Simulation summary

In experiments on unstrained TiO2 (rutile, P42/mnm), the smallest direct gap is 3.2 eV. Calculations on rutile (titanium(IV) oxide) (+3% isotropic strain within the (100) plane) with GW (G0W0 from LDA) yield a calculated minimum direct band gap of 3.152 eV.
Calculations on La₂CoCuSb₄ [P4̄m2, no. 115] with GGA-PBEsol yield a net magnetization of 0.10 μ_B/atom.
With mBJ, we obtain for MgPb₄S₃Se₂ [Cm, no. 8] (+4.5% shear, axes [001] and [010]) a m_e* of 0.28 m₀.
With rev-vdW-DF2, we obtain for Sc₂InN₃ [Immm, no. 71] a calculated VBM–CBM gap of 1.12 eV.
With LDA, we obtain for CdMnSe2 [Cm] (+2.25% uniaxial strain along [001]) a maximum spin magnetic moment on a single atom of 3.981 Bohr magnetons.
With PET-OMAD-S (machine-learned potential), we obtain for Sr2Cu3O5 [Immm] (-3% biaxial strain in the (100) plane) a volume per atom of 11.7 Å^3/atom.
In experiments on unstrained AlSb (F-43m), the smallest direct gap is 2.15 eV. With GW (G0W0 from LDA), we obtain for wurtzite AlSb [P63mc] (-1.2% biaxial strain in the (0001) plane) a calculated minimum direct band gap of 1.464 eV.
Calculations on Co₂Cu₃ [R3̄m, no. 166] (+0.5% isotropic strain within the (0001) plane) with PET-OMat-S (machine-learned potential) yield a strain-induced change in total energy of 0.594 meV/atom and a mean in-plane stress (negative in compression) of 1.654 GPa.
Calculations on SiO₂ (silicon(IV) oxide) [C2/c, no. 15] (uniaxial strain ∥ [100]: -0.75%) with r²SCAN yield a distance from oxygen to the furthest atom in its first coordination sphere of 1.617 Å.
When unstrained CsSnI3 (Pnma) is measured, the volume is 43.59 Å³/atom (300 K, diffraction). Calculations on B-α caesium tin iodide (uniaxial strain ∥ [111]: -1.2%) with WC yield a volume per atom of 46.8 Å^3/atom.
With GGA-PBEsol, we obtain for TiAl (titanium monoaluminide) [P4/nmm, no. 129] (uniaxial strain ∥ [100]: -0.5%) a lowest q = 0 optical phonon frequency ν_opt (minus sign if imaginary) of 103.7 cm⁻¹.
With B3PW91, we obtain for K₄AgAuSbAs [Cm, no. 8] (+1.5% isotropic strain within the (001) plane) a calculated VBM–CBM gap of 2.01 eV.
With WC, we obtain for Ba2GaTaO6 [Fm-3m] a calculated minimum direct band gap of 3.870 eV.
With SevenNet-0 (machine-learned potential), we obtain for Ni₃Ag₃Sn₂ [Pmm2, no. 25] (-1% isotropic strain within the (010) plane) a volume per atom of 16.1 Å^3/atom.
With LDA, we obtain for ScAuSi [P6̄m2, no. 187] (remark: doubtful) a N(E) within ~0.4 eV of E_F of 0.219 states/eV per atom.
With SevenNet-0 (machine-learned potential), we obtain for Cd₂Zn₂S₃Se [P3m1, no. 156] a G_VRH of 17.36 GPa, a Young's modulus (Voigt–Reuss–Hill average) of 47.28 GPa, an elastic modulus C11 of 80.25 GPa, an elastic modulus C12 of 45.21 GPa, an elastic modulus C13 of 40.41 GPa and an elastic modulus C33 of 102.9 GPa.
With PBE+D4, we obtain for ferroelectric sodium nitrite ((100) plane strained biaxially by -3.6%, remaining dimensions unchanged) a strain-induced change in total energy of 9.653 meV/atom and a mean in-plane stress (negative in compression) of -3.488 GPa.
Calculations on chalcopyrite copper thiogallate [I4̄2d, no. 122] with PET-MAD-S 1.6 (machine-learned potential) yield a G_VRH of 33.23 GPa, a Young's modulus (Voigt–Reuss–Hill average) of 87.36 GPa, an elastic modulus C11 of 104.6 GPa, an elastic modulus C12 of 64.58 GPa, an elastic modulus C13 of 65.85 GPa and an elastic modulus C33 of 104.8 GPa.
When TaVO5 (Pnma) is measured, the volume is 16.19 Å³/atom (diffraction). Calculations on TaVO5 [I4mm] with GGA-PBEsol yield a volume per atom of 17.0 Å^3/atom.
With AM05, we obtain for PbGe₇ [Pmm2, no. 25] a formation energy from the elements of 0.10 eV per atom.
In the lab, unstrained CuScO2 (3-layer polytype, R-3m) shows an optical gap of 3.88 eV (powder, UV-vis absorption spectra). Calculations on 2H-copper scandium oxide (using the CuInO₂ cell parameters) with WC yield a calculated minimum direct band gap of 2.332 eV.
In experiments on unstrained MnNi3 (ordered fcc, Pm-3m), the band gap is 0 eV (metallic, no gap). Calculations on L12 MnNi3 [Pm-3m] (-0.5% biaxial strain in the (111) plane) with GGA-PBE yield a calculated VBM–CBM gap of 0.00 eV.
Calculations on InAlSb₂ [P3m1, no. 156] with GGA-PBEsol yield a calculated VBM–CBM gap of 0.40 eV.
Calculations on Sc2In2AlN5 [Cm] with MS2 yield a m_e* of 0.57 m₀.